LDA predicts that Co substituting for Ti in NaTiO2 (space group R3m) (1 in 7) (remark: doubtful: the run may have ended in a false, metastable or unconverged electronic or spin state) has a density of states within about 0.4 eV of the Fermi level of 0.600 states/eV per atom, a net spin moment of the cell of 0.000 μB and a largest spin moment on one atom of 0.000 μB.
optB88-vdW gives the (010) facet of TiNb2CN2 (space group #44) (6.5 Å film) (remark: doubtful: it includes the strain energy of another functional's geometry) a surface energy of 1.66 J/m².
r²SCAN gives V substituting for W (next to 1 Ge and 9 Si) in W3GeSi5 (space group Fmm2) (1 in 9) a substitution energy of -0.39 eV.
PBE gives the (10-10) facet of Ta2NbN3 (space group #189) (13.5 Å film) a work function of 4.71 eV.
HSE06@PBE gives the (11-20) facet of Mg3HgSTe3 (space group #156) (6.7 Å film) an ionization potential of 5.90 eV.
PBEsol gives LiCa2Mg2B3N6 (space group #69) (remark: doubtful: the cell and its end members may not have kept one structure) an energy of mixing from LiCa4B3N6 and LiMg4B3N6 in the Im-3m structure of -16.00 meV/atom.
MACE-MPA-0+D3(BJ) (machine-learned potential) gives InGaZnO4 (space group #160) an energy of formation of -1.85 eV per atom.
PBEsol gives a neutral interstitial H atom (H_{i}) in ordered CdS0.75Se0.25 (space group #156) (32-atom cell, from the pure elements) a defect formation energy of 1.58 eV.
PBE predicts that the (10-10) surface of Sn3SeTe2 (space group P-3m1) (11.3 Å film) has an ionization potential of 3.99 eV.
LDA gives the (111) facet of vacancy-ordered double perovskite Rb2SnBr6 (19.1 Å film) an electron affinity of 5.39 eV.
PET-OMat-S (machine-learned potential) predicts that K2Sn2CTe (space group #156) has an energy of formation of 0.24 eV per atom.
PBEsol predicts that the (001) facet of Y2O3 (space group #114) (5.9 Å film) has an electron affinity of 1.63 eV. When Y2O3 (Ia-3) is measured, the electron affinity is 1.84 eV.
PBE gives the (10-10) surface of dhcp K (space group P63/mmc) (4.1 Å film) a work function of 2.34 eV. Measurements on K (Im-3m) find a work function of 2.2 eV (value at 0 K).
r²SCAN predicts that TiV2TaO8 (space group Pm) has an energy of formation of -2.98 eV per atom.
rVV10 gives a 2D slab of PbAs2Se2Te2 (space group #166) (1 layer) an electron affinity of 4.60 eV.
r²SCAN predicts that Ti substituting for Mo in NbMoN2 (space group P-6m2) (1 in 9) has a density of states within about 0.4 eV of the Fermi level of 0.420 states/eV per atom.
PBEsol gives chalcopyrite NaPN2 a volume of 10.8 Å³ per atom. Experimentally, NaPN2 (I-42d) has a volume of 10.78 Å³/atom (diffraction).
PBEsol gives MgHgSi2O6 (space group #146) a lattice constant a of 4.863 Å, a lattice constant c of 14.48 Å, a density of 6.332 g/cm³, a mean distance to the nearest neighbour of 1.858 Å and a mean distance from O to its 2 nearest neighbours of 1.813 Å.
PBE predicts that a neutral C monovacancy (V_{C}) in TiMoC2 (space group #166) (28-atom cell, from the pure elements) has a defect formation energy of -0.36 eV.
PBE gives neutral As on the Ga site (As_{Ga}) (site 4 of 4) in ordered GaAs0.25Sb0.75 (space group #156) (32-atom cell) a mean outward shift of the defect site's first shell of neighbours of 0.086 Å and a largest shift of a host atom of 0.125 Å.
PBE predicts that the (010) facet of NaAgCo2O4 (space group #12) (5.7 Å film) (remark: doubtful: the cell isn't fully relaxed) has an ionization potential of 3.50 eV.
PBEsol predicts that the (010) surface of Ag3In2BiO6 (space group C2/m) (5.1 Å film) has a computed band gap of 1.15 eV.
PBEsol predicts that the (100) facet of CaAgNiP2 (space group #119) (6.1 Å film) has a surface energy of 1.05 J/m².
PBE gives a neutral B monovacancy (V_{B}) in wurtzite BP (36-atom cell) (remark: doubtful: the moment doesn't fit the electron count, so bands are partly filled on this k-mesh) a net spin moment of the cell of 0.701 μB and a largest spin moment on one atom of 0.130 μB.
rev-vdW-DF2 gives Bi substituting for Te (next to 3 Sb) in GeSb2Te4 (space group R3m) (1 in 16) a substitution energy of 0.19 eV.
PBEsol gives B substituting for N in Hf4C3N (space group Cmmm) (1 in 4) a density of states within about 0.4 eV of the Fermi level of 0.161 states/eV per atom.
LDA gives the (001) facet of W2MoSi6 (space group #21) (13.1 Å film) a surface energy of 2.33 J/m².
PBE gives the (10-10) surface of Zr2NbN3 (space group P-3m1) (5.5 Å film) (remark: doubtful: it includes the strain energy of another functional's geometry) a surface energy of 2.45 J/m².
PBE0@PBE gives the (100) surface of HInO2 (space group Pmn21) (10.0 Å film) an ionization potential of 8.16 eV.
r²SCAN gives the (11-20) facet of ilmenite NaSbO3 (5.3 Å film) a mean distance to the nearest neighbour of 1.987 Å, a distance between the film's outermost nuclei of 5.075 Å and a shortest distance between two atoms of 1.855 Å.
r²SCAN gives the (10-11) surface of ilmenite-type MgGeO3 (space group R-3) (8.2 Å film) an ionization potential of 6.16 eV.
PBEsol gives the (11-20) facet of Ba2OS (space group #166) (8.3 Å film) a mean distance to the nearest neighbour of 2.608 Å, a distance between the film's outermost nuclei of 7.122 Å and a shortest distance between two atoms of 2.448 Å.